Crystal & Space group & Case & Functional & Result & measured \\
\hline
ScLaO$_{3}$ & P2$_{1}$/m & - & DFT-r2SCAN & lattice constant a 6.135 Å; lattice constant b 4.017 Å; lattice constant c 6.730 Å; density 4.838 g/cm³; mean distance to the nearest neighbour 2.091 Å; β of the conventional cell 106.4 ° & ScLaO3 (perovskite, Pnma): density 5.786 g/cm³ (from unit-cell volume) \\
AlIn$_{2}$Sc$_{3}$ & P4/mmm & - & DFT-r2SCAN & lattice constant a 3.181 Å; lattice constant c 12.62 Å; density 5.091 g/cm³; mean distance to the nearest neighbour 3.049 Å & - \\
Sc$_{2}$S$_{3}$ & C2/m & uniaxial [010] strain of -0.75% & DFT-r2SCAN & lattice constant a 13.85 Å; lattice constant b 3.692 Å; lattice constant c 8.626 Å; density 2.905 g/cm³; mean distance to the nearest neighbour 2.511 Å; shortest distance from Sc to its first shell of neighbours 2.453 Å & unstrained Sc2S3 (orthorhombic, Fddd): density 2.91 g/cm³ (298 K) \\
Lu$_{2}$Ba$_{3}$O$_{7}$ & I4/mmm & (110) biaxial strain, ε = +2% & DFT-r2SCAN & lattice constant a 4.292 Å; lattice constant c 22.30 Å; density 7.070 g/cm³; mean distance to the nearest neighbour 2.312 Å; shortest distance from Ba to its first shell of neighbours 2.662 Å; longest distance from Ba to its first shell of neighbours 3.098 Å & - \\
GaPOS$_{3}$ & P1 & - & DFT-r2SCAN & lattice constant a 5.256 Å; lattice constant b 5.619 Å; lattice constant c 5.666 Å; density 2.805 g/cm³; mean distance to the nearest neighbour 1.853 Å & - \\
PtSi$_{4}$C$_{4}$Sn & P3m1 & (11$\bar{2}$0) biaxial strain, ε = +1% & DFT-r2SCAN & lattice constant a 3.205 Å; lattice constant c 14.64 Å; density 6.093 g/cm³; mean distance to the nearest neighbour 1.944 Å; shortest distance from C to its first shell of neighbours 1.847 Å; longest distance from C to its first shell of neighbours 1.964 Å & - \\
Sn$_{2}$ZnCuBa$_{2}$ & P$\bar{6}$m2 & - & DFT-r2SCAN & lattice constant a 4.597 Å; lattice constant c 10.18 Å; density 5.713 g/cm³; mean distance to the nearest neighbour 2.978 Å & - \\
Cd$_{4}$HgSTe$_{4}$ & R3m & (0001) biaxial strain, ε = +0.8% & DFT-r2SCAN & lattice constant a 4.583 Å; lattice constant c 55.27 Å; density 5.909 g/cm³; mean distance to the nearest neighbour 2.757 Å; shortest distance from Hg to its first shell of neighbours 2.825 Å; longest distance from Hg to its first shell of neighbours 2.835 Å & - \\
CaSiTeO6 & P-6c2 & +4.5% uniaxial strain along [0001] & DFT-r2SCAN & lattice constant a 4.887 Å; lattice constant c 10.74 Å; density 4.362 g/cm³; mean distance to the nearest neighbour 1.887 Å; shortest distance from Te to its first shell of neighbours 1.923 Å; longest distance from Te to its first shell of neighbours 1.923 Å & - \\
Na2SnF6 & P-31m & - & DFT-r2SCAN & lattice constant a 5.430 Å; lattice constant c 4.741 Å; density 3.822 g/cm³; mean distance to the nearest neighbour 2.045 Å; mean distance from F to its nearest neighbour 1.978 Å & Na2SnF6 (tetragonal): density 3.64 g/cm³ \\
Al$_{2}$Ga$_{2}$As$_{3}$Sb & Amm2 & - & DFT-r2SCAN & lattice constant a 4.103 Å; lattice constant b 8.207 Å; lattice constant c 11.58 Å; density 4.599 g/cm³; mean distance to the nearest neighbour 2.483 Å & - \\
Al$_{2}$La$_{6}$NO & Fm$\bar{3}$m & - & DFT-PBEsol & lattice constant a 9.991 Å; density 6.110 g/cm³; mean distance to the nearest neighbour 2.694 Å & - \\
Al$_{4}$CN$_{2}$O & I$\bar{4}$2m & P = 6 GPa & DFT-r2SCAN & lattice constant a 4.342 Å; lattice constant c 8.874 Å; density 3.255 g/cm³; mean distance to the nearest neighbour 1.888 Å; shortest distance from O to its first shell of neighbours 1.933 Å; longest distance from O to its first shell of neighbours 1.933 Å & - \\
hexagonal Ga$_{2}$S$_{3}$ & - & - & DFT-r2SCAN & lattice constant a 6.476 Å; lattice constant c 18.14 Å; density 3.562 g/cm³; longest distance from Ga to its first shell of neighbours 2.335 Å & a = 6.385, c = 18.04 Å (diffraction structure determination); Ga2S3 (Cc): density 3.7 g/cm³ \\
Ga$_{2}$InN$_{3}$ & I$\bar{4}$m2 & uniaxial [001] strain of +3% & DFT-r2SCAN & lattice constant a 3.255 Å; lattice constant c 14.54 Å; density 6.388 g/cm³; mean distance to the nearest neighbour 2.001 Å; shortest distance from N to its first shell of neighbours 1.970 Å; longest distance from N to its first shell of neighbours 2.147 Å & - \\
ordered InP$_{0.4}$As$_{0.6}$ & Cm & P = 6 GPa & DFT-HSE06 & lattice constant a 13.76 Å; lattice constant b 4.150 Å; lattice constant c 10.16 Å; density 5.667 g/cm³; mean distance to the nearest neighbour 2.516 Å; shortest distance from In to its first shell of neighbours 2.493 Å & - \\
Al$_{4}$CuPdY$_{2}$ & Amm2 & - & DFT-r2SCAN & lattice constant a 6.827 Å; lattice constant b 4.240 Å; lattice constant c 10.23 Å; density 5.108 g/cm³; mean distance to the nearest neighbour 2.625 Å & - \\
In$_{4}$SiGe$_{3}$O$_{14}$ & R$\bar{3}$m & - & DFT-r2SCAN & lattice constant a 6.859 Å; lattice constant c 16.61 Å; density 6.842 g/cm³; mean distance to the nearest neighbour 1.912 Å & - \\
KInS & Cmcm & - & DFT-r2SCAN & lattice constant a 3.956 Å; lattice constant b 14.89 Å; lattice constant c 6.060 Å; density 3.461 g/cm³; mean distance to the nearest neighbour 2.759 Å & - \\
BiInTe$_{2}$ & R3m & - & DFT-r2SCAN & lattice constant a 4.457 Å; lattice constant c 24.79 Å; density 6.764 g/cm³; mean distance to the nearest neighbour 3.163 Å & - \\
CdPb$_{2}$S$_{2}$Se & P$\bar{3}$m1 & P = 1 GPa & DFT-r2SCAN & lattice constant a 4.124 Å; lattice constant c 10.14 Å; density 7.450 g/cm³; mean distance to the nearest neighbour 2.882 Å; shortest distance from Cd to its first shell of neighbours 2.779 Å; longest distance from Cd to its first shell of neighbours 2.779 Å & - \\
AlCo$_{3}$W$_{2}$ & Cmmm & (001) biaxial strain, ε = -3.6% & DFT-r2SCAN & lattice constant a 4.067 Å; lattice constant b 12.53 Å; lattice constant c 2.813 Å; density 13.24 g/cm³; mean distance to the nearest neighbour 2.399 Å; shortest distance from Al to its first shell of neighbours 2.303 Å & - \\
GaZnHfMg & Pmmm & (010) biaxial strain, ε = +1.5% & DFT-r2SCAN & lattice constant a 3.949 Å; lattice constant b 4.103 Å; lattice constant c 4.360 Å; density 7.942 g/cm³; mean distance to the nearest neighbour 2.847 Å; shortest distance from Zn to its first shell of neighbours 2.847 Å & - \\
PtTa$_{5}$ & C2/m & - & DFT-r2SCAN & lattice constant a 10.25 Å; lattice constant b 3.372 Å; lattice constant c 6.401 Å; density 17.44 g/cm³; mean distance to the nearest neighbour 2.820 Å; β of the conventional cell 108.8 ° & - \\
zinc-blende HgSe & F$\bar{4}$3m & (111) biaxial strain, ε = -2% & DFT-r2SCAN & lattice constant a 6.150 Å; density 7.990 g/cm³; mean distance to the nearest neighbour 2.659 Å; shortest distance from Hg to its first shell of neighbours 2.659 Å; longest distance from Hg to its first shell of neighbours 2.666 Å; strain normal to the (111) plane 1.887 % & unstrained HgSe (F-43m): density 8.38 g/cm³; unstrained HgSe (cubic, F-43m): a = 6.084 Å \\
cubic Mg$_{2}$Si & - & P = 1.5 GPa & DFT-r2SCAN & lattice constant a 6.277 Å; density 2.060 g/cm³; mean distance to the nearest neighbour 2.718 Å; shortest distance from Si to its first shell of neighbours 2.718 Å; longest distance from Si to its first shell of neighbours 2.718 Å; change in volume -2.391 % & Mg2Si (Fm-3m) at ambient pressure: density 2 g/cm³ (300 K, X-ray); Mg2Si (anti-fluorite, Fm-3m) at ambient pressure: a = 6.35 Å (298 K) \\
ordered Mg$_{0.75}$Zn$_{0.25}$O & P$\bar{6}$m2 & - & DFT-r2SCAN & lattice constant a 3.477 Å; lattice constant c 8.440 Å; density 3.802 g/cm³; mean distance to the nearest neighbour 2.007 Å; shortest distance from O to its first shell of neighbours 2.007 Å; longest distance from O to its first shell of neighbours 2.141 Å & - \\
Ru4Al3Ge & Pmmm & - & DFT-r2SCAN & lattice constant a 2.993 Å; lattice constant b 4.214 Å; lattice constant c 8.426 Å; density 8.716 g/cm³; mean distance to the nearest neighbour 2.552 Å & - \\
Au$_{2}$KRbSeS & Amm2 & (001) biaxial strain, ε = -0.5% & DFT-r2SCAN & lattice constant a 6.687 Å; lattice constant b 6.579 Å; lattice constant c 8.230 Å; density 5.775 g/cm³; mean distance to the nearest neighbour 2.680 Å; shortest distance from S to its first shell of neighbours 2.318 Å & - \\
Zn$_{2}$CdMgS$_{4}$ & I$\bar{4}$2m & uniaxial [110] strain of +0.75% & DFT-r2SCAN & lattice constant a 5.572 Å; lattice constant c 11.21 Å; density 3.778 g/cm³; mean distance to the nearest neighbour 2.387 Å; shortest distance from Zn to its first shell of neighbours 2.354 Å; longest distance from Zn to its first shell of neighbours 2.359 Å & - \\
Al$_{2}$ScN$_{3}$ & P$\bar{6}$m2 & uniaxial [1$\bar{1}$00] strain of +0.75% & DFT-HSE06 & lattice constant a 3.485 Å; lattice constant c 12.68 Å; density 3.530 g/cm³; mean distance to the nearest neighbour 1.990 Å; shortest distance from Al to its first shell of neighbours 1.963 Å; longest distance from Al to its first shell of neighbours 2.181 Å & - \\
Pt$_{5}$Rh & Cmmm & - & DFT-r2SCAN & lattice constant a 3.914 Å; lattice constant b 11.76 Å; lattice constant c 3.919 Å; density 19.85 g/cm³; mean distance to the nearest neighbour 2.756 Å; shortest distance from Pt to its first shell of neighbours 2.755 Å & - \\